Crystal	Space group	System	observed	Method	Remark	Result
tetragonal ordered PbS0.5Se0.5 (110)	P4mm	9.2 Å film	-	HSE06@PBE	-	ionization potential (IP) 4.9 eV
trigonal Al6PAs5	P3m1	-	-	DFT (LDA)	-	a 3.962 Å; c-axis lattice parameter 19.40 Å
alpha-quartz GeO2	P3221	neutral O interstitial, 27-atom cell, Ge-rich	-	DFT-PBEsol	-	defect formation energy 4.2 eV
monoclinic ordered Mg0.25Zn0.75SiO3	C2	-	-	MACE-MPA-0 (machine-learned potential)	doubtful: the cell and its end members may not have kept one structure	energy of mixing ΔE_mix (reference states: MgSiO3 and ZnSiO3, both in space group C2/c) 3.347 meV atom⁻¹
tetragonal Ti2NbN3 (001)	I4/mmm	19.2 Å film	-	rVV10	-	electron work function 3.4 eV
orthorhombic Ga2AlP3	Imm2	-	-	DFT-PBEsol	-	a 3.854 Å; b-axis lattice constant 11.56 Å; c-axis lattice parameter 5.446 Å; density ρ 3.550 g/cm^3; mean NN distance 2.357 Å; minimum interatomic distance 2.355 Å
rhombohedral Li8SnO6	R-3	substitutional Pb on the Li site (PbLi) (3-fold site), 12.5% Pb	-	WC	doubtful: the moment doesn't fit the electron count, so bands are partly filled on this k-mesh	calculated largest spacing between adjacent energy levels near the Fermi level 1.042 eV; calculated E_gap (HOMO-LUMO) 0.000 eV
orthorhombic Zr2Ti2NbN5 (010)	Immm	4.4 Å film	-	DFT-PBEsol	-	mean NN distance 2.132 Å; film thickness measured between the outermost atomic centers 2.525 Å; minimum interatomic distance 2.106 Å
orthorhombic GaAl2P2As	Imm2	-	-	HSE06@PBE	-	calculated E_g (direct) 2.398 eV
alpha-WP2	-	-	volume 14.60 Å³/atom (diffraction)	CHGNet 0.3.0 (machine-learned potential)	-	V/N 15 A^3/atom
Zr3Ta2C5	C2/m	Na substituting for Zr (site 2 of 2), 1 in 9	-	DFT-PBEsol	doubtful: it includes the strain energy of another functional's geometry	substitution energy 5.0 eV
tetragonal SrNi2Ge2 (100)	I4/mmm	4.2 Å film	-	DFT-PBEsol	-	electron work function 3.7 eV
trigonal Pt2Rh	P-3m1	-	-	DFT-PBE	-	E_f 0.0 eV atom⁻¹
r-BN	R3m	nanosheet, 1 layer	-	rev-vdW-DF2	-	harmonic mean of the directional hole effective masses 0.649 m_0
trigonal ordered TiS1.5Se0.5	P3m1	-	-	PBE+D3(BJ)	doubtful: the average over energy may be far from the value at the Fermi level itself, and can even change the other way	near-Fermi-level density of states (DOS, window half-width ≈ 0.4 eV) 0.408 states/eV per atom
AlN (10-10)	-	8.1 Å film	AlN (P63mc): ionisation energy 9.5 eV (air-exposed epitaxial film, unchanged after sputter and anneal, synchrotron ARUPS)	DFT-PBE	-	ionization potential (IP) 5.6 eV